Calculated properties

| crystal | space group | system | method | remark | result | experiment |
|---|---|---|---|---|---|---|
| Bi₂Sb₂S₃Se₃ | - | free-standing 2D crystal | LDA | doubtful | electron affinity 4.76 eV | - |
| Sb2Se3 | C2/m | - | r2SCAN+D3(BJ) | - | volume 27.0 Å³ per atom | Sb2Se3 (Pnma): volume 26.92 Å³/atom (diffraction) |
| Pb₆S₂Se₃Te | P3m1, #156 | antimony at the selenium position (site 1 of 3), 1 in 12 | r²SCAN | - | lattice constant a 4.360 Å; lattice constant c 21.39 Å; mean distance from the doped site to its 6 nearest neighbours 3.095 Å; change in volume per atom 0.001 % | - |
| Hf₂Ta₃Nb₃C₈ | C2/m, #12 | titanium at the hafnium position, 1 in 4 | r²SCAN | - | density of states within about 0.4 eV of the Fermi level 0.306 states/eV per atom | - |
| La2CuZnSi2 | P-6m2 | (11-20) surface, 8.3 Å film | optPBE-vdW | - | work function 3.63 eV | - |
| (010)-oriented ZrNb₂C₃ surface | Immm, #71 | 9.0 Å film | HSE06 | - | work function 3.35 eV | - |
| MnGa₂O₄ | C2/m, #12 | - | r²SCAN | not the ground state | mean electron mass 0.29 electron masses | - |
| TiNbZnSn | Pmmm, #47 | neutral tin antisite on the zinc site, 32-atom cell | HSE12s | - | density of states within about 0.4 eV of the Fermi level 0.371 states/eV per atom | - |
| La₈P₄Se₂S | C2/m, #12 | - | PET-OMat-S (machine-learned potential) | - | bulk modulus 63 GPa | - |
| CrAu₁₂Ag₃ | P4/mmm, #123 | neutral silver-site vacancy (site 1 of 2), 32-atom cell, from the pure elements | PET-OMat-S (machine-learned potential) | - | defect formation energy 0.55 eV | - |
| MoFe4 | I4/m | - | GGA-PBEsol | - | lattice constant a 6.378 Å; lattice constant c 2.901 Å; density 8.986 g/cm³; mean distance to the nearest neighbour 2.463 Å; shortest distance between two atoms 2.448 Å | - |
| Na3YCl6 | R-3 | - | GGA-PBEsol | - | density 2.345 g/cm³; mean distance to the nearest neighbour 2.663 Å; lattice constant a 7.013 Å; mean distance from Na to its 6 nearest neighbours 2.828 Å | a = 6.973, c = 18.684 Å (diffraction structure refinement) |
| CoPtNi3 | R3m | (11-20) surface, 6.4 Å film | GGA-PBEsol | - | calculated band gap 0.00 eV | - |
| BaSrZn₂SiSn | P3m1, #156 | neutral zinc-site vacancy (next to 3 Sn), 24-atom cell | r²SCAN | - | mean outward shift of the defect site's first shell of neighbours -0.051 Å; largest shift of a host atom 0.051 Å | - |
| B2 TiRu | Pm-3m | Y substituting for Ti, 1 in 16 | BEEF-vdW | doubtful: it includes the strain energy of another functional's geometry | substitution energy 1.57 eV | - |
| CaRu₂Ga₃ | Cmcm, #63 | gold at the ruthenium position, 1 in 8 | GGA-PBEsol | - | substitution energy -0.31 eV | - |
| (110)-oriented ScHfIrCo surface | F4̄3m, #216 | 6.7 Å film | r²SCAN | - | density of states within about 0.2 eV of the Fermi level 0.636 states/eV per atom; spin polarisation near the Fermi level -5.75 %; largest spin moment on one atom 1.500 μB | - |
| Sc4BiAsSe2 | P2/m | neutral Sc vacancy (next to 1 As, 2 Bi and 3 Se), 32-atom cell, from the pure elements | GGA-PBEsol | - | defect formation energy 1.66 eV | - |
| Sn₄Ge₆SiC | Cm, #8 | - | PET-MAD-S 1.6 (machine-learned potential) | - | transverse speed of sound in a polycrystal 2.605 km/s; elastic Debye temperature 298.8 K | - |
| Pb₄CdSTe₄ | C2/m, #12 | neutral tellurium-site vacancy (next to 3 Cd and 3 Pb), 30-atom cell | HSE06 | - | calculated widest gap near the Fermi level 0.367 eV; calculated gap between filled and empty levels 0.328 eV | - |
| (100)-oriented RbMgAgTe₂ surface | I4̄m2, #119 | 11.2 Å film | HISS+SOC | doubtful: it includes the strain energy of another functional's geometry | surface energy 0.43 J/m² | - |
| beta-WSi₂ | - | carbon at the silicon position, 1 in 18 | r2SCAN-L | - | calculated gap between filled and empty levels 0.000 eV | - |
| Nb₆NiCu | I4/mmm, #139 | - | SevenNet-l3i5 (machine-learned potential) | doubtful: it relaxed to a cell whose proportions differ from the given one's by over 8% | shear modulus (Hill average) 40.45 GPa; Young's modulus (Hill average) 112.9 GPa; elastic constant C11 245.1 GPa; elastic constant C12 143.1 GPa; elastic constant C13 157.2 GPa; elastic constant C33 213.0 GPa | - |
| Y₂Fe₂CSi₂ | C2/m, #12 | neutral yttrium-site vacancy, 28-atom cell | GGA-PBEsol | - | density of states within about 0.4 eV of the Fermi level 0.509 states/eV per atom | - |